Simulation summary

| compound | symmetry | system | theory | remark | result | lab value |
|---|---|---|---|---|---|---|
| M'-lutetium tantalate | - | - | WC | - | calculated maximum gap around the Fermi energy 3.972 eV; calculated highest occupied to lowest unoccupied eigenvalue gap 3.972 eV | - |
| beta-CuCNS | P63mc, no. 186 | Sb_Cu center, substituted fraction x = 1/8 | HSE | - | calculated maximum gap around the Fermi energy 1.555 eV; calculated highest occupied to lowest unoccupied eigenvalue gap 1.555 eV | undoped CuCNS (P63mc): band gap = 3.6 eV |
| RbAgI2 | I-4m2 | Te substituting for I, 1 in 18 | GGA-PBEsol | - | calculated maximum gap around the Fermi energy 1.604 eV; calculated highest occupied to lowest unoccupied eigenvalue gap 0.139 eV | - |
| cubic inverse perovskite Ca3GeO | - | Si_O center, substituted fraction x = 1/8 | HISS | doubtful: the moment doesn't fit the electron count, so bands are partly filled on this k-mesh | calculated maximum gap around the Fermi energy 0.457 eV; calculated highest occupied to lowest unoccupied eigenvalue gap 0.000 eV; net spin magnetic moment per cell 1.25 μB; maximum site-projected spin moment 0.363 μB | Ca3GeO (Imma): optical gap = 0.8 eV (from a Tauc plot for a direct gap, at room temperature, by diffuse reflectance, on a pressed powder) |
| strontium pyroniobate (Sr2Nb2O7) | C2/m, no. 12 | Va_O^{0} center (2-fold site), 33-atom simulation cell | HSE | - | calculated maximum gap around the Fermi energy 3.559 eV; calculated highest occupied to lowest unoccupied eigenvalue gap 3.559 eV | undoped Sr2Nb2O7 ((110) layered perovskite, Cmc21): band gap = 4.1 eV |
| Sn2BiSb3Te8 | Cm | - | HSE | - | calculated maximum gap around the Fermi energy 0.591 eV; calculated highest occupied to lowest unoccupied eigenvalue gap 0.591 eV | - |
| ordered Mg0.25Zn0.75Te | Amm2, no. 38 | - | PBEsol+D3(BJ) | - | calculated maximum gap around the Fermi energy 1.133 eV; calculated highest occupied to lowest unoccupied eigenvalue gap 1.133 eV | Mg0.25Zn0.75Te (alloy, F-43m): band gap = 2.4 eV (UV-vis-NIR transmittance) |
| germanium dioxide (GeO2) | Pna21, no. 33 | H_i^{0} center, 24-atom simulation cell | r2SCAN+D3(BJ) | - | calculated maximum gap around the Fermi energy 3.980 eV; calculated highest occupied to lowest unoccupied eigenvalue gap 0.000 eV | undoped GeO2 (rutile, P42/mnm): band gap = 4.68 eV |
| Zn6S2Se3Te | P-4m2 | neutral S vacancy, 24-atom cell | MS-B86bl | - | calculated maximum gap around the Fermi energy 1.506 eV; calculated highest occupied to lowest unoccupied eigenvalue gap 1.506 eV | - |
| ZrSi2C3 | Pmm2, no. 25 | Va_C^{0} center (site 3 of 4), 48-atom simulation cell | HISS | - | calculated maximum gap around the Fermi energy 0.891 eV; calculated highest occupied to lowest unoccupied eigenvalue gap 0.891 eV | - |
| HNiOCl | Cm, no. 8 | Pd_Ni center, substituted fraction x = 1/9 | r²SCAN | - | calculated maximum gap around the Fermi energy 1.670 eV; calculated highest occupied to lowest unoccupied eigenvalue gap 1.670 eV | - |
| Sr2FeO3F | I4mm, no. 107 | - | HSE | - | calculated maximum gap around the Fermi energy 3.792 eV; calculated highest occupied to lowest unoccupied eigenvalue gap 3.792 eV; maximum site-projected spin moment 4.044 μB | - |